First-principles data

crystal; symmetry; case; experimental value; method; calculated energy gap [eV]
Ga2SeTe2; Cm; -; Ga2SeTe2 (defect zincblende with ordered vacancy planes, F-43m): band gap 1.22 eV (optical transmission and reflectance); PBEsol; 0.95
Al2Ba3Ge2; Immm, no. 71; -; -; r²SCAN; 0.00
InAl2NAs2; P3m1; (11-20) surface, 3.9 Å film; -; TASK; 2.78
Al2ZnNi3(1 1 0) slab; P4/mmm, no. 123; 4.1 Å thick; -; HSE06; 0.00
Ca4Pb6As6O24BrCl; P-3; -; -; GW (G₀W₀@r²SCAN); 5.09
Ni2Cu2Fe2Pd; P-1, no. 2; -; -; HSE06; 0.00
Sn2GaSb(1 1 0) slab; I-42d, no. 122; 4.5 Å thick; -; optB88-vdW; 0.00
KCuTe; -; (11-20) film, about 11 Å thick (on the ordered crystal's own axes), with Cs for the outermost K; -; HISS; 2.53
Sn3FeSr; Fmm2, no. 42; -; -; LDA; 0.00
Sc3LuGe4; Cm, no. 8; -; -; PBEsol; 0.00
Cs3KS2; P-4m2; -; -; r²SCAN+D4; 2.22
GeSbSe; C2/m; sheet, 1 layer; -; r²SCAN+rVV10; 0.51
Ga2Al3N3As2; C2, no. 5; -; -; HSE06; 1.99
GaNiRuMn(1 1 0) slab; F-43m, no. 216; 8.3 Å thick; -; HSE06; 0.00
GaZnPdCa(11-20) slab; R3m, no. 160; 4.3 Å thick; -; mBEEF; 0.00
Bi3Mg4K2Rb2Sb; I4mm, no. 107; -; -; HSE06; 1.14